Within HSE06 hybrid DFT, Y₂SiTe (space group R3m, no. 160) is found to have a computed energy band gap of 0.00 eV.
Within HSE06 hybrid DFT, CaZnOS (space group Pnma, no. 62) is found to have a computed energy band gap of 3.94 eV. Experiment gives CaZnOS (P63mc) a band gap of 3.7 eV (experimental value quoted from Sambrook et al. 2007).
Zr₃Co₂Pd (space group P4/mmm, no. 123) was studied in r2SCAN meta-GGA, where its computed energy band gap equals 0.00 eV.
Within HSE06 hybrid DFT, RbK₂Tl₃I₆ (space group C2/m, no. 12) is found to have a computed energy band gap of 3.77 eV.
Within HSE06 hybrid DFT, Tl₂PbHfS₄ (space group C2/c, no. 15) is found to have a computed energy band gap of 1.36 eV.
Within HSE06 hybrid DFT, Rb2Ta3MoO12 (space group R-3m) is found to have a computed energy band gap of 0.00 eV.
Within HSE06 hybrid DFT, Co₄As₃P (space group Pm, no. 6) is found to have a computed energy band gap of 0.00 eV.
Rb₂Na₃Br₅ (space group C2/m, no. 12) was studied in HSE06 hybrid DFT, where its computed energy band gap equals 5.23 eV.